DFT results

tetragonal Cs4TeSe (P4/mmm, no. 123) by HISS+SOC (remark: doubtful) -> hole eff. mass (directional harmonic avg.) 2.179 m₀
CuAu-ordered GaAlAs2 (P-4m2, no. 115), 1 GPa by DFT (PBEsol) (remark: without LO-TO splitting) -> highest optical phonon frequency at Γ 373 cm⁻¹
La2RuAgC (P4/mmm) by DFT (PBEsol) -> near-Fermi-level density of states (DOS, window half-width ≈ 0.2 eV) 0.529 states/eV per atom, modulus of rigidity (Hill average) 38.91 GPa, modulus of elasticity (Hill average) 103.3 GPa, elastic modulus C11 174.3 GPa, elastic modulus C12 37.16 GPa, elastic modulus C13 44.23 GPa
monoclinic KTlCu4Nb2S8 (Pm, no. 6), -2% (100) biaxial strain by DD-RSH-CAM+SOC -> computed minimum direct band gap 2.942 eV
trigonal V3TiC2Ge2 (P3m1, no. 156) by DFT (PBEsol) -> modulus of rigidity (Hill average) 106.6 GPa, modulus of elasticity (Hill average) 270.2 GPa, elastic modulus C11 296.5 GPa, elastic modulus C12 131.1 GPa, elastic modulus C13 144.1 GPa, elastic modulus C33 310.6 GPa
rhombohedral Zr3Te2Se (R32, no. 155) by DFT (r2SCAN) -> lowest Γ-point phonon frequency excluding acoustic modes (imaginary reported as negative) 113.4 cm⁻¹
trigonal In2Bi2S5 (P-3m1, no. 164) by SCAN+rVV10 -> volume 24 Å3/atom
Ti2AlCu (P4/mmm), on the lattice of Ti2AlAg by MS2 -> near-Fermi-level density of states (DOS, window half-width ≈ 0.2 eV) 0.632 states/eV per atom, mean Fermi velocity ⟨vF⟩ 3.883 10⁵ m/s, near-EF spin polarization 14.15 %, maximum site-projected spin moment 0.624 μ_B
BeCd3O4 (I-42m) by hybrid DFT (HSE06) -> computed minimum direct band gap 1.614 eV
rhombohedral In3Al2N3P2 (R3m, no. 160) by HISS -> near-Fermi-level density of states (DOS, window half-width ≈ 0.2 eV) 0.037 states/eV per atom
monoclinic In2AlGaN3Sb (Pm, no. 6) by DFT (r2SCAN) -> mean nearest-neighbour (NN) distance of gallium for a coordination number of 2 2.022 Å, mean nearest-neighbour (NN) distance of aluminum for a coordination number of 2 1.849 Å
rhombohedral CsInI2 (R-3m, no. 166) by mBEEF -> hole eff. mass (directional harmonic avg.) 1.933 m₀
tetragonal NiCuSn4 (P4/mmm, no. 123) by AM05 -> volume 21 Å3/atom
orthorhombic CoCuAl2 (Imm2, no. 44) by PET-OMat-S (machine-learned potential) (remark: without LO-TO splitting) -> highest optical phonon frequency at Γ 384 cm⁻¹
InGa2BSb3P (Cm) by HISS -> volume 25 Å3/atom
tetragonal MgSm2Y (P4mm, no. 99) by SevenNet-l3i5 (machine-learned potential) -> formation energy -0.1 eV/atom
cubic Pb3SrO4 (Pm-3m, no. 221) by hybrid DFT (HSE06) -> formation energy -1.3 eV/atom
orthorhombic CuAgGa4As2S4 (C222, no. 21) by r2SCAN+D4+SOC -> electron effective mass m* 0.11 m₀
cubic Au2As (Fm-3m, no. 225) by HSE12 -> volume 20 Å3/atom
L12 FePt3 (Pm-3m, no. 221), +3% [110] uniaxial strain by MEAM (force field) (remark: not the ground state; without LO-TO splitting) -> highest optical phonon frequency at Γ 216 cm⁻¹
trigonal NiPtPb2 (P-3m1, no. 164) by DFT (PBEsol) (remark: without LO-TO splitting) -> highest optical phonon frequency at Γ 210 cm⁻¹
Hf6N2O (P-31m) by hybrid DFT (HSE06) (remark: without LO-TO splitting) -> highest optical phonon frequency at Γ 526 cm⁻¹
hexagonal NbS (P-6m2, no. 187) by GAM -> ρλ perpendicular to the c-axis 8.680 10⁻¹⁶ Ω m², c-axis resistivity–mean free path product 5.747 10⁻¹⁶ Ω m², relative energy E_rel vs. the NiAs-type polymorph 14.73 meV per atom
orthorhombic Ag2CdSiS2Se2 (Fmm2, no. 42) by PET-OMAD-S (machine-learned potential) -> modulus of rigidity (Hill average) 14.94 GPa, modulus of elasticity (Hill average) 41.40 GPa, Poisson's ratio (Voigt–Reuss–Hill average) 0.386, polycrystalline longitudinal sound velocity 3.942 km s⁻¹, transverse wave speed cT in a polycrystalline solid 1.699 km s⁻¹, Debye temperature derived from elastic moduli 200.4 K
monoclinic In2BBi3 (Cm, no. 8) by PET-OMAD-S (machine-learned potential) -> lowest Γ-point phonon frequency excluding acoustic modes (imaginary reported as negative) 27.89 cm⁻¹
tetragonal Ca2Na2SeTeF2 (P4mm, no. 99) by DFT (r2SCAN) -> hole eff. mass (directional harmonic avg.) 0.673 m₀
rhombohedral Ba2Ni2In (R-3m, no. 166), 2 GPa by hybrid DFT (HSE06) -> computed VBM–CBM gap 0.0 eV
antifluorite Mg2Si by sX-LDA -> computed minimum direct band gap 2.008 eV [experiment: smallest direct gap 2.17 eV (roughly, at 77 K, by reflectivity)]
rhombohedral Ca2AuN (R-3m, no. 166) by MACE-MPA-0 (machine-learned potential) -> modulus of rigidity (Hill average) 26.64 GPa, modulus of elasticity (Hill average) 68.88 GPa, elastic modulus C11 87.10 GPa, elastic modulus C12 37.24 GPa, elastic modulus C13 37.41 GPa, elastic modulus C33 100.8 GPa
triclinic Zn3CdSSe2Te (P1, no. 1), +1.6% strain along the [001] axis, no transverse cell relaxation by hybrid DFT (HSE06) -> computed VBM–CBM gap 1.9 eV
LaAu2Pb2 (I4/mmm) by DFT (PBEsol) -> lowest Γ-point phonon frequency excluding acoustic modes (imaginary reported as negative) -46.28 cm⁻¹
trigonal SnSeTe (P-3m1, no. 164) by rVV10 -> density ρ 6.152 g/cc, mean nearest-neighbor separation 2.988 Å, cell length a 4.256 Å, lattice parameter c 11.19 Å, ⟨d⟩ from the Sn site to its 6 NNs 2.988 Å